CdSnO₂ [P2₁/m]
functional: DFT-r2SCAN
a-axis length: 6.032 angstrom
b-axis length: 5.655 angstrom
c-axis length: 7.833 angstrom
ρ: 6.711 g/cm³
nearest-neighbor distance averaged over all atoms: 2.154 angstrom
cell angle beta (conventional cell): 102.9 °

Pt₂AgZn₂(100) surface [P4/mbm], 3.7 Å thick film
functional: DFT-HSE06
electronic DOS in a window of about ±0.2 eV centered on the Fermi energy: 0.266 states/eV per atom

WTiV₂O₈ [Cmmm], Fe at the vanadium position, substituted fraction x = 1/4
functional: DFT-r2SCAN
a-axis length: 6.449 angstrom
b-axis length: 6.627 angstrom
c-axis length: 5.948 angstrom
average distance from the impurity site to the 6 nearest atoms: 2.024 angstrom
relative change in volume per atom: 1.073 %

NiGa2O4 [Imma], P substituting for O (next to 3 Ga and 1 Ni), 1 in 16
functional: WC
remark: not the ground state
total spin moment per cell: 7 μB
largest atomic spin magnetic moment: 1.569 μB

Sr₆GeN₂(110) surface [C2/m], 9.5 Å thick film
functional: r2SCAN+SOC
remark: doubtful: it includes the strain energy of another functional's geometry
surface energy: 0.44 J/m²

IrCu₈ [I4/mmm]
functional: DFT-r2SCAN
electronic DOS in a window of about ±0.2 eV centered on the Fermi energy: 0.423 states/eV per atom

anti-B-sesquioxide-type magnesium nitride, neutral N-site vacancy (site 2 of 3), 45-atom simulation cell
functional: RS-DDH
remark: doubtful: the run may have ended in a false, metastable or unconverged electronic or spin state
computed largest gap near EF: 1.720 eV
computed energy gap between occupied and unoccupied states: 0.000 eV
total spin moment per cell: 0.250 μB
largest atomic spin magnetic moment: 0.017 μB
measured: undoped Mg3N2 (Ia-3): band gap 2.8 eV

CsVSSe₂(010) surface [P1̄], 13.1 Å thick film
functional: DFT-r2SCAN
computed band gap: 0.54 eV

SrVP₂O₈ [C2/m]
functional: DFT-PBEsol
largest atomic spin magnetic moment: 0.829 μB

AuAgC₄N₄ [P2/c]
functional: DD-r2SCANH
computed largest gap near EF: 5.759 eV
computed energy gap between occupied and unoccupied states: 5.759 eV

ordered CdS₀.₇₅Te₀.₂₅ [Pm], Tl at the Cd position (site 2 of 4), substituted fraction x = 1/16
functional: SOGGA11
total spin moment per cell: 0.926 μB
largest atomic spin magnetic moment: 0.212 μB

Ti6RuCu5 [Cm]
functional: DFT-r2SCAN
a-axis length: 4.371 angstrom
b-axis length: 13.15 angstrom
c-axis length: 5.952 angstrom

Ba₄CaMg₃Ge₄ [Pm]
functional: PET-OMAD-S (machine-learned potential)
vt (polycrystal): 2.073 km s⁻¹
elastic-constant Debye temperature TD: 224.0 K

Ag2Al [C2/m], (100) surface, 19.8 Å film
functional: DFT-HSE06
vacuum work function: 4.16 eV

Lu₃Au₅ [P6̄2m]
functional: DFT-PBEsol
stiffness matrix element C33: 139.9 GPa
stiffness matrix element C44: 45.27 GPa
ω_max(Γ) of the simulation cell: 138.4 1/cm
ν_VRH: 0.332
longitudinal sound speed in the polycrystalline material: 3.328 km s⁻¹
vt (polycrystal): 1.668 km s⁻¹

In₂AlF₆(010) surface [C2/m], 7.2 Å thick film
functional: DFT-PBEsol
electronic DOS in a window of about ±0.2 eV centered on the Fermi energy: 0.061 states/eV per atom

Cd4ZnSTe4 [Imm2]
functional: DFT-HSE06
remark: doubtful: it includes the strain energy of another functional's geometry
ΔHf: -0.60 eV per atom

Pt8In [I4/mmm], (100) surface, 12.6 Å film
functional: DFT-PBEsol
surface energy: 2.32 J/m²

ZrCoNiSn [F4̄3m]
functional: DFT-r2SCAN
a-axis length: 6.240 angstrom
ρ: 8.953 g/cm³
nearest-neighbor distance averaged over all atoms: 2.702 angstrom
shortest interatomic distance: 2.702 angstrom

Sc3Pt2Sn3 [P-62m], (10-10) surface, 12.8 Å film
functional: HISS
computed band gap: 0.00 eV

Ir2Si [Pnma], (010) surface, 8.0 Å film
functional: TM
vacuum work function: 5.07 eV

Ti₃CuGa₃ [C2/m], neutral Ga-site vacancy (next to 4 Ga and 7 Ti), 42-atom supercell, referenced to the pure elements
functional: MACE-MPA-0 (machine-learned potential)
E_form: 2.13 eV

In₇FeSe₈ [P3m1], two dopants in close proximity
functional: HSE06+D3(BJ)
computed largest gap near EF: 0.456 eV
total spin moment per cell: 8 μB
largest atomic spin magnetic moment: 3.559 μB

copper aluminate (CuAl₂O₄) [I4₁/amd]
functional: WC
electronic DOS in a window of about ±0.4 eV centered on the Fermi energy: 0.489 states/eV per atom
DOS spin polarization near EF: -66.60 %
largest atomic spin magnetic moment: 0.612 μB

In5P4As [R-3m], (11-20) surface, 3.9 Å film
functional: DFT-HSE06
remark: doubtful: it includes the strain energy of another functional's geometry
surface energy: 0.45 J/m²

Au₃Ag₃In₂(112̄0) surface [P3m1], 5.9 Å thick film
functional: DFT-PBEsol
surface energy: 0.79 J/m²

Ti₃Zn₂Ga [P4/mmm]
functional: SevenNet-l3i5 (machine-learned potential)
incompressibility: 125 GPa

LaInAl [P31m], neutral Al self-interstitial, 27-atom simulation cell
functional: DFT-r2SCAN
largest displacement magnitude among host-lattice atoms: 2.591 angstrom

monoclinic yttrium niobate, Al at the Nb position, substituted fraction x = 1/4
functional: DFT-HSE06
computed largest gap near EF: 3.276 eV
computed energy gap between occupied and unoccupied states: 1.664 eV
total spin moment per cell: 2 μB
largest atomic spin magnetic moment: 0.725 μB
measured: undoped YNbO4 (C2/c): band gap 4.1 eV

ordered Zr₀.₇₅Ti₀.₂₅O₂ [I4̄2m]
functional: GW (G0W0@PBEsol)
computed largest gap near EF: 5.278 eV
computed energy gap between occupied and unoccupied states: 5.278 eV

ordered Sn₀.₅Ge₀.₂₅Si₀.₂₅ [P6₃mc]
functional: DFT-HSE06
electronic DOS in a window of about ±0.4 eV centered on the Fermi energy: 0.129 states/eV per atom

alpha′-Ag3In [Pm-3m], Ge substituting for Ag, 1 in 24
functional: DFT-HSE06
remark: doubtful
substitutional energy: 0.64 eV